At the HSE level, In incorporated on the Mn sublattice (In<sub>Mn</sub>) in BaSrMnO<sub>4</sub> (No. 107) (1/4 substitution) shows a calculated widest gap near the Fermi level of 2.107 eV, a net spin moment of the cell of 2 μB and a largest spin moment on one atom of 2.732 μB.

According to HSE, P substituting for S in Cs2NbSBr5 (I4mm) (1 in 4) (remark: doubtful) has a calculated widest gap near the Fermi level of 1.060 eV.

According to vdW-DF-cx, S incorporated on the O sublattice (S<sub>O</sub>) (4-fold site) in Mg<sub>2</sub>BiVO<sub>6</sub> (No. 63) (1/24 substitution) has a calculated widest gap near the Fermi level of 2.802 eV and a calculated gap between filled and empty levels of 2.802 eV.

At the r²SCAN level, HgZn<sub>5</sub>S<sub>6</sub> (No. 156) shows a calculated widest gap near the Fermi level of 1.475 eV and a calculated gap between filled and empty levels of 1.475 eV.

According to DD-RSH-CAM, LiLaC<sub>2</sub>O<sub>6</sub> (No. 15) has a calculated widest gap near the Fermi level of 9.557 eV and a calculated gap between filled and empty levels of 9.557 eV.

At the GGA-PBEsol level, BaY<sub>2</sub>O<sub>4</sub> (No. 63) shows a calculated widest gap near the Fermi level of 2.838 eV and a calculated gap between filled and empty levels of 2.838 eV.

According to HSE, a neutral Zn monovacancy (V<sub>Zn</sub>) (site 3 of 3) in MgZnSe<sub>2</sub> (No. 8) (24-atom simulation cell) has a calculated widest gap near the Fermi level of 1.947 eV, a calculated gap between filled and empty levels of 0.154 eV, a net spin moment of the cell of 2 μB and a largest spin moment on one atom of 0.366 μB.

At the PBE0-1/3 level, LaSeCl (No. 62) shows a calculated widest gap near the Fermi level of 3.364 eV and a calculated gap between filled and empty levels of 3.364 eV.

According to LDA, Ba substituting for K (site 1 of 2) in K2ScTlCl6 (R3) (1 in 8) has a calculated widest gap near the Fermi level of 3.524 eV and a calculated gap between filled and empty levels of 0.000 eV.

According to N12, BaCu<sub>3</sub>InS<sub>4</sub> (No. 40) has a calculated widest gap near the Fermi level of 1.239 eV and a calculated gap between filled and empty levels of 1.239 eV. Experimentally, BaCu3InS4 (Ama2) has a band gap of 2.02 eV (UV-vis diffuse reflectance).

According to GGA-PBEsol, Cd incorporated on the Mg sublattice (Cd<sub>Mg</sub>) in MgCN<sub>2</sub> (No. 166) (1/8 substitution) has a calculated widest gap near the Fermi level of 3.017 eV and a calculated gap between filled and empty levels of 3.017 eV.

According to HSE, Al incorporated on the Mo sublattice (Al<sub>Mo</sub>) in scheelite-type CaMoO<sub>4</sub> (No. 88) (12.5% Al doping) has a calculated widest gap near the Fermi level of 2.233 eV, a calculated gap between filled and empty levels of 1.076 eV, a net spin moment of the cell of 3 μB and a largest spin moment on one atom of 0.620 μB. In experiments on undoped CaMoO4 (tetragonal scheelite, I41/a), the band gap is 3.79 eV (powder, UV-vis diffuse reflectance).